C20H10F8O4 (P-1): calculated and measured properties

### Volume
| source | value | notes |
|---|---|---|
| lab | 11.25 Å³/atom | 203 K, diffraction |
| rVV10 | 10.43 Å³/atom | calculated |
| r2SCAN+rVV10 | 10.14 Å³/atom | calculated |
| LDA | 9.646 Å³/atom | calculated |
| SevenNet-l3i5+D3(BJ) (machine-learned potential) | 10.28 Å³/atom | calculated |